Formula & Space group & System & Functional & Band gap by G0W0 from HSE06 [eV] & Least direct gap within one spin by G0W0 from HSE06 [eV] & Splitting of the conduction edge between the spins by G0W0 from HSE06 [eV] & Splitting of the valence edge between the spins by G0W0 from HSE06 [eV] & measured \\
\hline
CuCdO₂ & P2₁/c & start: HSE06 & G0W0@HSE06 & 2.01 & 2.02 & 0.00 & 0.46 & - \\
ilmenite-type NiMnO3 & R-3 & start: HSE06 & G0W0@HSE06 & 3.48 & 3.57 & 0.25 & 0.09 & NiMnO3 (rhombohedral, R-3): band gap = 2.2 eV (nanostructure, UV-visible absorption) \\